First-principles data

Ca-Ag compound CaAg3 in P63/mmc; r2SCAN meta-GGA; formation energy from the elements -0.17 eV/atom
La2ThH6 (lanthanum thorium hydride) in I4/mmm; the bands' velocities (r²SCAN, with PBEsol's spin-orbit correction); unscreened plasma frequency ω_p from the r²SCAN functional 3.61 eV
Rb2Li2Mg3H2F8 in I4/mmm; r²SCAN+rVV10; mean atomic volume 11.7 A^3/atom
DyBi2O4Cl in P4/mmm; HSE06 hybrid DFT (remark: 4f levels left out); calculated minimum vertical gap between the valence and conduction bands 2.84 eV
Zn5OS4 in I-4; a fit to the RPA's screening (on r²SCAN's bands); screening parameter μ 1.31 Å⁻¹
K-In-Ga-Sn compound K2InGaSn4 in I-42d; r2SCAN meta-GGA; magnetic moment per atom 0.00 μ_B/atom
BaPbSi in Pmn21; r2SCAN meta-GGA; formation energy from the elements -0.50 eV/atom
Nb4C3S2 in P-3m1, spin-orbit: if heavy; r2SCAN meta-GGA; Allen-Dynes logarithmic average frequency ω_ln (r2SCAN, any SOC correction included) 28.1 meV; λ_ep⟨(ħω)²⟩ in r²SCAN, including any correction for spin–orbit coupling 477 meV²
ZrNiGe in Pnma; r2SCAN meta-GGA; formation energy from the elements -0.82 eV/atom
Ni3Zn4Ge4 (nickel zinc germanide) in P-43m; r2SCAN meta-GGA; bulk modulus K 109 GPa
Zn-Ga-Al compound ZnGa2Al3 in P-3m1; DFT (PBEsol); magnetic moment per atom 0.00 μ_B/atom
GaSe2 (gallium selenide) in I41; r2SCAN meta-GGA; bulk modulus K 19 GPa
CuFeSe2 (copper iron selenide) in P-42m; r2SCAN meta-GGA; mean atomic volume 21.5 A^3/atom; vs experiment: CuFeSe2 (P-42c): volume = 21.12 Å³/atom (diffraction)
Pb4Sb3 in R-3m; r²SCAN, from the Fermi surface; mean plasma energy ħω_p from r²SCAN 4.58 eV
Zn-Al compound ZnAl in P63/mmc; r2SCAN meta-GGA; bulk modulus K 91 GPa
Si13C14P in R3; r2SCAN meta-GGA; photon-energy span of the optically clear window above the lowest-lying plasmon mode 1.49 eV; width of the photon-energy interval showing hyperbolic behaviour 0.00 eV; chroma √(a*² + b*²) 9; L* value 45; a* (+ red, − green) -3; CIE b* -8
CdTiO3 (cadmium titanium oxide) in Pnma, gap: HSE06, wavelength: 589, thickness: 500; r2SCAN meta-GGA; calculated Kane energy at the minimum direct band gap 0.00 eV
TaO(AsO4) in C2; r2SCAN meta-GGA; low-frequency dielectric constant 17.5
NiCoMn2O6 in R3; r²SCAN+U; shear elastic modulus 97 GPa; E-modulus 251 GPa
AlSiCN in P3m1; r2SCAN meta-GGA; ε_elec from r2SCAN 5.36
CdAs2 in P41212, temperature: 300, bands: hse06, carriers: holes, doping: 19; strained cells' stresses (r²SCAN+rVV10); longitudinal elastic stiffness given to AMSET 82 GPa
Rb6PtGe2O2S6 in P-1; rev-vdW-DF2; magnetic moment per atom 0.00 μ_B/atom
Al4SnSb2Se in I-42m, (101) surface; r2SCAN meta-GGA; surface formation energy 0.65 J m-2
Hf4ZrAl3C7 (hafnium zirconium aluminum carbide) in P63/mmc; r2SCAN meta-GGA; magnetic moment per atom 0.00 μ_B/atom